Task: estimate the HSE06+D3(BJ) result for 1T-TiTe₂ (+1.5% uniaxial strain along [1-100], other dimensions held) (remark: without LO-TO splitting).
Answer: highest zone-center phonon frequency 309 cm⁻¹

Q: What does DFT (PBEsol) give for Pb₂Ti₃O₈ in #12 (+1% biaxial strain in the (010) plane) (remark: without LO-TO splitting)?
A: The highest zone-center phonon frequency is 658 cm⁻¹.

Q: What does DFT (PBEsol) give for TaNbPt₂Pd₈ in #12 (+4.5% uniaxial strain along [100]) (remark: without LO-TO splitting)?
A: The highest zone-center phonon frequency is 212 cm⁻¹.

In the lab, unstrained GaAs (F-43m) shows a highest zone-centre phonon of 269.1 cm⁻¹ (polycrystal, 295 K, micro-Raman).
Q: What does bond-order (force field) give for SC16 GaAs (+1.5% biaxial strain in the (111) plane) (remark: without LO-TO splitting)?
A: The highest zone-center phonon frequency is 311 cm⁻¹.

Q: What does DFT (r2SCAN) give for Be₂Zn₂TeS₃ in #8 (remark: without LO-TO splitting)?
A: The highest zone-center phonon frequency is 548 cm⁻¹.

Task: estimate the DFT (PBEsol) result for InGaSTe₂ in #9 (-1.5% biaxial strain in the (001) plane, other dimensions held) (remark: without LO-TO splitting).
Answer: highest zone-center phonon frequency 361 cm⁻¹

Q: What does N12 give for CsAgO₂ in #47 (remark: without LO-TO splitting)?
A: The highest zone-center phonon frequency is 533 cm⁻¹.

Q: What does PET-OMAD-S (machine-learned potential) give for LaTi₂Si₂C in #123 (remark: without LO-TO splitting)?
A: The highest zone-center phonon frequency is 557 cm⁻¹.